Calculated properties

r²SCAN predicts that a neutral S vacancy defect in Ge4 S1 Te3 in Cm (32-atom cell) has an average displacement of first-nearest-neighbor atoms away from the defect site of -0.710 Å and a greatest distance moved by any host atom of 2.350 Å.

LDA predicts that Sb2 Ti1(101) in I4/mcm (8.7 Å film) has a work function Φ of 4.23 eV.

PBEsol gives the (11-20) surface of Al2AsSb in P3m1 (4.2 Å film) a calculated bandgap of 1.65 eV.

PBEsol predicts that Bi1 K1 Zn1(100) in P4/nmm (7.1 Å film) has a mean nearest-neighbour (NN) spacing of 2.994 Å, a vertical distance between the film's topmost and bottommost nuclei of 5.274 Å and a minimum distance between any two atoms of 2.719 Å.

PET-OMAD-S (machine-learned potential) gives N2 Ti1 Zr1(11-20) in R-3m (4.7 Å film) an E_surf of 2.94 J/m².

PBEsol gives the (11-20) surface of TaNbC2 in P-6m2 (9.2 Å film) (remark: doubtful: it includes the strain energy of another functional's geometry) an E_surf of 2.68 J/m².

r²SCAN gives a Br dopant on a Se site in Hg2 S1 Se1 in P3m1 (1 in 9) a substitution energy E_sub of -0.25 eV.

PBE gives Nb1 O4 Ti1(010) in Cmmm (13.6 Å film) an electronic density of states near the Fermi level (within about 0.2 eV) of 0.603 states/eV per atom.

PBE predicts that Ag1 H1 K1 N1 in R3m has a density ρ of 3.882 g cm⁻³, a mean nearest-neighbour (NN) spacing of 1.769 Å, a mean shortest distance from K to any other atom of 2.577 Å and a mean shortest distance from Ag to any other atom of 2.421 Å.

PBEsol gives the (0001) surface of Rh3Si2 in P-3m1 (10.1 Å film) a work function Φ of 4.64 eV.

In experiments on CdS (F-43m), the band gap is 2.5 eV (cubic, direct). HSE06@PBE gives hawleyite (CdS) a calculated bandgap of 1.89 eV.

MACE-MPA-0 (machine-learned potential) predicts that Cd1 S2 Zn1 in P-4m2 has a formation energy referenced to the F-43m phases of CdS and ZnS of 16.83 meV per atom.

PBE predicts that a N dopant on an O site (site 2 of 4) in Li4 O4 Si1 in P-1 (1 in 16) has a net magnetic moment of the simulation cell (spin only) of 1 μB and a maximum site-projected spin moment of 0.480 μB.

HSEsol gives a free-standing 2D crystal of Bi3 Sb1 Te6 in Cm (2 layers) an electron affinity of 4.48 eV.

PBE gives Br3 Cs1 Ti1 in P6_3/mmc an electronic density of states near the Fermi level (within about 0.4 eV) of 0.525 states/eV per atom, an electron spin polarization in an energy window around EF of 76.48 % and a maximum site-projected spin moment of 1.408 μB.

rev-vdW-DF2 predicts that a sheet of GeBiSbSe4 in R3m (2 layers) (remark: doubtful) has a work function Φ of 4.80 eV.

PBEsol predicts that C1 K1 N1 S1(010) in Pbcm (6.6 Å film) has a VBM depth below vacuum of 6.17 eV.

PBEsol gives Fe2CoNi in P4/mmm a ΔHf of 0.03 eV/atom.

r²SCAN gives Li3 O4 Sb1(100) in I4/mmm (8.3 Å film) a calculated lowest direct band-gap energy E_dir of 2.923 eV.

Experimentally, bulk Ba2 N1 (R-3m) has a band gap of 0 eV (metallic, no gap). r²SCAN gives Ba2 N1(11-20) in R-3m (9.9 Å film) a calculated bandgap of 0.00 eV.

PET-OMat-S (machine-learned potential) predicts that Ga3 In2 N6 Sc1 in Pm has a ΔHf of -0.21 eV/atom.

Experimentally, CdI2 (phase not stated) has a band gap of 3.1 eV (bulk). LDA predicts that 14H-CdI2 in P3m1 has a calculated bandgap of 2.07 eV.

PBE predicts that B1 NaH(110) (5.1 Å film) has a calculated lowest direct band-gap energy E_dir of 3.216 eV.

MACE-MPA-0 (machine-learned potential) gives VHfZrNbO8 in I-4 (remark: doubtful: the cell and its end members may not have kept one structure) a formation energy referenced to the I-4 phases of VHf2NbO8 and VZr2NbO8 of 1.793 meV per atom.

WC predicts that a slab model of the (001) surface of Ag (about 8 Å thick, with Pd for the outermost Ag) (remark: doubtful) has an electronic density of states near the Fermi level (within about 0.2 eV) of 0.550 states/eV per atom.

r2SCAN+rVV10 gives a free-standing 2D crystal of Bi1 S1 Sb1 Te2 in R3m (2 layers) (remark: doubtful) a VBM depth below vacuum of 5.26 eV.

When I1 S1 Sb1 (Pnma) is measured, the band gap is 1.89 eV (paraelectric orthorhombic Pnma, single crystal, 300 K, optical absorption spectroscopy). LDA predicts that I1 S1 Sb1 in Pnma has a calculated max. energy gap near EF of 1.449 eV and a calculated HOMO-LUMO energy gap ΔEHL of 1.449 eV.

PBEsol+D3(BJ) predicts that the (100) surface of Ga2AlAs3 in Imm2 (4.1 Å film) (remark: doubtful: it includes the strain energy of another functional's geometry) has an E_surf of 0.85 J/m².

r²SCAN gives a neutral As-on-Ga antisite defect (site 2 of 5) in Al3 As8 Ga5 in P3m1 (48-atom cell) an average displacement of first-nearest-neighbor atoms away from the defect site of 0.144 Å and a greatest distance moved by any host atom of 0.202 Å.

Experimentally, InSe (R3m) has a band gap of 1.39 eV (nanostructure, 7 layers, 300 K, Photoluminescence). PBE0@PBE gives a free-standing 2D crystal of monoclinic InSe (1 layer) a calculated bandgap of 3.03 eV.

PBEsol predicts that the (100) surface of WMoSi4 in C2/m (3.9 Å film) (remark: doubtful: it includes the strain energy of another functional's geometry) has an E_surf of 2.64 J/m².

As measured, bulk Nb (Im-3m) has a band gap of 0 eV (a metal, no gap). PBEsol gives the (111) surface of Nb in Im-3m (17.9 Å film) a calculated bandgap of 0.00 eV.